DFT results

- KTaN2 (I-42d): HISS computed bandgap 4.23 eV; vs observed: KTaN2 (Pbca): band gap 2.5 eV (powder, diffuse reflectance)
- ZnPdPtZr (F4̄3m, cubic): rSCAN computed bandgap 0.00 eV
- ordered HgS₀.₂₅Se₀.₇₅ (P3m1, trigonal), cell parameters taken from Cd₄SSe₃: HSE computed bandgap 0.00 eV
- InTiHf (P4/nmm, tetragonal): rev-vdW-DF2 computed bandgap 0.00 eV
- BaMgGa3 (F222): HSEsol computed bandgap 0.00 eV
- ordered CdS₀.₇₅Se₀.₂₅ (I4/mmm, tetragonal), -2% [100] uniaxial strain: r²SCAN-L computed bandgap 0.29 eV
- In2AlPSb2 (Imm2): B3LYP computed bandgap 0.71 eV
- YRhH6 (R-3m), on the lattice of LaRhH6: LDA computed bandgap 1.09 eV